Compound; Symmetry; System; Method; Remark; Volume [Å³ per atom]; experimental value
BeHgGe2As4; I-4; -; r²SCAN; -; 22; -
Mn2CoIrPt4; P4/mmm; superlattice period 2 + 2; PET-OMat-S (machine-learned potential); not the ground state; 14; -
ZrTiTaVN2; Pmm2; superlattice period 1 + 1; PBEsol; -; 13; -
HfScNb2; Cmm2; -; PET-OMat-S (machine-learned potential); -; 21; -
Au2Al; Pnma; -; PET-OMat-S (machine-learned potential); -; 17; -
CrFeIr2; P2/m; superlattice period 2 + 2; PBEsol; -; 12; -
ordered Ba0.5Sr0.5NiZnSiGe; P2; superlattice period 2 + 2; r²SCAN; -; 19; -
Ir2Co2SiGe; P4mm; 1 + 1 superlattice; PET-OMat-S (machine-learned potential); -; 13; -
Pd4NiCu3; P4/mmm; -; PBEsol; -; 13; -
VFe2Si; F-43m; -; PBEsol; doubtful; 11; VFe2Si (Fm-3m): volume 11.15 Å³/atom (diffraction)
ZrSnO4; Cmmm; 1 + 1 superlattice; MACE-MPA-0 (machine-learned potential); -; 13; -
Ca2Pt2Zn; Immm; -; PBEsol; -; 20; -
rutile GeO2; P42/mnm; -; HSE06; -; 9; volume 9.26 Å³/atom (diffraction)
hexagonal iron germanide; P6/mmm; -; PET-OMat-S (machine-learned potential); -; 14; FeGe (P213): volume 12.89 Å³/atom (diffraction)
ordered TiIrSi0.5Ge0.5; P-6m2; -; PBEsol; -; 14; -
ordered LaTa0.5Nb0.5O4; Cm; superlattice period 2 + 2; PBEsol; -; 13; -
CdHgS2; R-3m; -; SCAN+rVV10; -; 20; -
NiAs-type scandium monotelluride; P63/mmc; -; PET-OMat-S (machine-learned potential); -; 26; -
CrB-type YGe; Cmcm; -; PET-MAD-S 1.6 (machine-learned potential); -; 23; -
NiSnSb2; P3m1; -; r²SCAN; -; 28; -
TaWRh4Ni2; Cm; superlattice period 2 + 2; PBEsol; -; 13; -
hexagonal close-packed ruthenium metal; -; -; PET-OMAD-S (machine-learned potential); -; 13; volume 13.57 Å³/atom (diffraction)
ZrScCu2Si2; P21/m; 1 + 1 superlattice; PBEsol; -; 15; -
V4AlInC2; P-3m1; 2 + 2 superlattice; BEEF-vdW; -; 13; -